| Crystal | Space group | System | Method | Calculated band gap [eV] | experiment |
|---|---|---|---|---|---|
| tin disulfide | Fd-3m | - | HSE06 | 2.09 | SnS2 (P-3m1): band gap = 2.31 eV |
| Sn5SSe2Te2 | R-3m | constrained to the Pb5SSe2Te2 lattice | HSE06 | 0.17 | - |
| MgBaOPo | P63mc | under biaxial strain of +3% in the (0001) plane, other dimensions fixed | HISS+SOC | 2.01 | - |
| Pb3ZnSTe2Se | Pm | - | HSE03 | 1.07 | - |
| Ca5BaSi2O2 | Imm2 | - | HSE06 | 0.52 | - |
| AgCuSr | P-6m2 | - | HSE06 | 0.00 | - |
| InCa2SbO6 | C2/m | under biaxial strain of +1.6% in the (100) plane, other dimensions fixed | RS-DDH | 4.35 | unstrained InCa2SbO6 (P21/c): band gap = 4.5 eV (powder, diffuse reflectance) |
| Ni3CoLa4Ca2 | Cm | under biaxial strain of +2% in the (001) plane, other dimensions fixed | HSE12s | 0.00 | - |
| Ga2AgRh3 | P4/mmm | - | HSE06 | 0.00 | - |
| CuRu2 | I4/mmm | constrained to the Ru2Pt lattice | HISS | 0.00 | - |
| Ge2P2Te5 | P-3m1 | - | HSE06 | 0.40 | - |
| Zn2BaP2 | Fmmm | - | PBEsol | 0.00 | - |
| Na2Li2CaP2 | R-3m | -2.4% uniaxial strain along [1-100], other dimensions held | r2SCAN+D4 | 1.52 | - |
| anduoite (ruthenium diarsenide) | - | uniaxial [001] strain of +1% | HSE06 | 0.93 | unstrained RuAs2 (Pnnm): optical gap = 0.8 eV (powder, 295 K, approximate, diffuse reflectance) |
| GaY2C | R-3m | - | PBEsol | 0.00 | - |
| Sn2YZn | P4/mmm | constrained to the MgYSn2 lattice | HSEsol | 0.00 | - |
| CdCu2GeS2Te2 | Fmm2 | - | HSE06 | 0.76 | - |
| PbCdAsSb | Cc | - | r2SCAN+rVV10 | 0.00 | - |
| Mg2BaO3 | Immm | at 4 gigapascals | QSGW | 6.38 | - |
| nickel disulfide | P-3m1 | - | HSE06+D3(BJ) | 0.00 | NiS2 (vaesite, Pa-3): band gap = 0.3 eV (300 K, approximate value) |
| Bi2Sc3Se | C2/m | - | PBEsol | 0.00 | - |
| Pb3Cu2Se2Te3 | R3m | - | HSE06 | 0.00 | - |
| Pb3GeS4 | R-3m | constrained to the Pb3SnS4 lattice | HSEsol+SOC | 0.42 | - |
| Ga2Li2SeS3 | C2 | - | HSE06 | 3.89 | - |